Simulation summary

Crystal; Space group; Case; Method; Theoretical electronic band gap [eV]; observed
MoMn2Al; Fm-3m; -1.5% biaxial strain in the (001) plane; rVV10; 0.0; -
ordered Sr0.5Ca0.5O; P4/mmm; -; GW (G0W0 from r²SCAN); 5.5; -
MoNb2S6; R-3; -; HISS; 0.0; -
Li2Ga2S3Se; C2; +4.5% shear strain between [001] and [010]; DFT-r2SCAN; 3.3; -
V4SnN2O; P-6m2; on the lattice of Ti4SnN2O; HSE12s; 0.0; -
WMo2Pt; P42/mmc; -; sX-LDA; 0.0; -
ZrTe2 (zirconium(IV) telluride); R-3m; +1% biaxial strain in the (0001) plane, other dimensions held; DFT (LDA); 0.0; -
RhAsSe; P213; at 20 GPa; DD-RSH-CAM; 1.6; -
chalcopyrite cadmium germanium diarsenide; I-42d; -; DFT-HSE06; 0.5; band gap 0.57 eV
Bi2GeO5; Cmc21; -0.75% biaxial strain in the (100) plane; HSE12s; 4.0; Bi2GeO5 (orthorhombic, Cmc21): optical gap 3.35 eV (powder, nanostructure, from absorption edge near 370 nm, nanosheet microflowers, UV-vis diffuse reflectance)
Y6WO12; R-3; -; revTPSS; 3.3; -
antifluorite lithia; -; -; PBE0; 7.4; optical gap 6.6 eV (optical absorption)
MgHg2Zn3S6; P3m1; at 1 GPa; evGW0@r²SCAN; 2.0; -
CsRb2InBr3Cl; Pm; +1.6% biaxial strain in the (001) plane, other dimensions held; DFT-HSE06; 4.1; -
ordered MgS0.2Se0.8; Immm; at 8 GPa; DFT-HSE06; 2.9; -
Y2SSe2; Immm; -; M06-SX; 2.2; -
GaAsS4; I-4; at 4.5 GPa; vdW-DF3-opt2; 0.8; -
WAgGa2; P4/mmm; -; vdW-DF3-opt1; 0.0; -
ordered Ba0.5Sr0.5Ru2P2; Cmmm; -; MS-B86bl; 0.0; -
TaWMo2S8; P3m1; +0.5% biaxial strain in the (0001) plane; HSE06+D3(BJ); 0.0; -
BaCN2 (barium carbodiimide); R-3m; +1% biaxial strain in the (0001) plane; evGW0@r²SCAN; 4.5; -
Mg2PtZn; Fm-3m; -; DFT-HSE06; 0.0; -
Ti2Al5; C2/m; -; DFT-HSE06; 0.0; -
ordered Hf0.5Ti0.5O2; C2/m; -; DFT-HSE06; 4.3; Hf0.5Ti0.5O2 (orthorhombic, Pbcn): optical gap 3.42 eV (film, annealed, indirect allowed transition, XPS Hf:Ti 0.38:0.62, optical absorption)
Ga6P2As3Sb; P-4m2; -; B3PW91; 1.5; -
HfZrCS; P-6m2; -; DFT-HSE06; 0.0; -
MgAl2Se2S2; P2; -; DFT-HSE06; 3.5; -
ordered Mg0.75Zn0.25O; I4/mmm; -; DD-PBE0; 5.6; -
ordered NaBeAs0.25P0.75; I4mm; at 6 GPa; HSEsol; 2.1; -
Mg2Al2Se3Te2; P-3m1; -; vdW-DF3-opt2; 1.6; -
LaCuS2; P3m1; +1.5% shear strain between [0001] and [1-100]; DFT-HSE06; 2.7; -
CuBiS2; Pnma; -2.4% uniaxial strain along [001]; DFT-HSE06; 1.2; unstrained CuBiS2 (Pnma): band gap 1.65 eV (approximate value)